{"compound": "defect chalcopyrite zinc indium selenide", "experimental value": "smallest direct gap 1.82 eV (thiogallate, 300 K, optical)", "method": "HSE06@PBE", "theoretical minimum direct band gap [eV]": 1.698}
{"compound": "Sc2Al3BN6", "space_group": "P3m1", "method": "LAK", "theoretical minimum direct band gap [eV]": 2.743}
{"compound": "rock-salt lithium bromide", "space_group": "Fm-3m", "experimental value": "band gap 7.95 eV (NaCl structure)", "method": "SCAN", "theoretical minimum direct band gap [eV]": 5.877}
{"compound": "ScIn2AlO6", "space_group": "P-6m2", "method": "HSEsol", "theoretical minimum direct band gap [eV]": 3.787}
{"compound": "PbSiP2", "space_group": "R3m", "system": "+1.6% biaxial strain in the (0001) plane, other dimensions held", "method": "r2SCAN+rVV10", "theoretical minimum direct band gap [eV]": 1.113}
{"compound": "strontium orthoplumbate (Sr2PbO4)", "space_group": "Pbam", "system": "-1.5% uniaxial strain along [100]", "experimental value": "Sr2PbO4 (Pbam): optical gap 1.75 eV (roughly, at room temperature, by diffuse reflectance, on a powder)", "method": "PBEsol", "theoretical minimum direct band gap [eV]": 1.699}
{"compound": "ZrSi5N8", "space_group": "R-3m", "method": "PBE", "theoretical minimum direct band gap [eV]": 1.592}
{"compound": "In2ScY3N6", "space_group": "Pmmm", "system": "+3% biaxial strain in the (001) plane", "method": "HSE06", "theoretical minimum direct band gap [eV]": 1.056}
{"compound": "ZnSnS2", "space_group": "R-3m", "method": "HSE06", "theoretical minimum direct band gap [eV]": 1.657}
{"compound": "AlScN2", "space_group": "R-3m", "method": "HSE06", "theoretical minimum direct band gap [eV]": 3.927}
{"compound": "W2Mo2Se3STe4", "system": "sheet, +1.5% biaxial strain in its plane", "method": "GLLB-SC", "theoretical minimum direct band gap [eV]": 1.559}
{"compound": "rhombohedral tricalcium silicate", "method": "LAK", "theoretical minimum direct band gap [eV]": 3.661}